Nb₆C₅N (P3̄1m, trigonal), -1% biaxial strain in the (0001) plane by PET-OMAD-S (machine-learned potential) -> average volume per atom 10.7 Å³ per atom
VRh₈ (I4/mmm, tetragonal), at 9 GPa by DFT-HSE06 -> average volume per atom 13.0 Å³ per atom
ZrSnS2Se2 (Cm), +3% biaxial strain in the (010) plane by DFT-r2SCAN -> average volume per atom 26.8 Å³ per atom
KIrO2 (P-3m1) by Hartree-Fock+SOC -> average volume per atom 13.7 Å³ per atom
C6H16O14 (P-1), at 1 GPa by HSE06+D3 -> average volume per atom 7.0 Å³ per atom [measured: C6H16O14 (P-1) at ambient pressure: volume = 7.50 Å³/atom (295 K, diffraction)]
C₄Cl₃CoO₄Si (R3, rhombohedral) by r2SCAN+rVV10 -> average volume per atom 18.4 Å³ per atom
Zr₆Co₄Si₃Ge₃ (Amm2, orthorhombic) by DFT-PBEsol -> average volume per atom 15.6 Å³ per atom
Ti4NiAl5 (P4/mmm) by DFT-HSE06 -> average volume per atom 15.2 Å³ per atom